First-principles data

At the r2SCAN+rVV10 level, Hf4As2Te3 (R3m, no. 160) shows a V/N of 23.9 A^3/atom.

At the PBE level, ZnNiMn3O8 (P1, no. 1) shows a V/N of 10.1 A^3/atom.

At the r²SCAN level, SrLu2MgO5 (Cmcm, no. 63) shows a V/N of 13.1 A^3/atom.

At the r²SCAN level, LaIrSi (I41md, no. 109) shows a V/N of 21.8 A^3/atom. As measured, LaIrSi (P213) has a volume of 21.47 Å³/atom (diffraction).

At the r²SCAN level, FeIrP (Pnma, no. 62) shows a V/N of 13.2 A^3/atom.

At the r2SCAN+D4 level, Lu2I2Br (C2/m) shows a V/N of 32.6 A^3/atom.

According to r²SCAN, Li3BaCd (Fmm2, no. 42) has a V/N of 28.3 A^3/atom.

According to r2SCANh, Na2Cd4S5 (R3m, no. 160) has a V/N of 23.9 A^3/atom.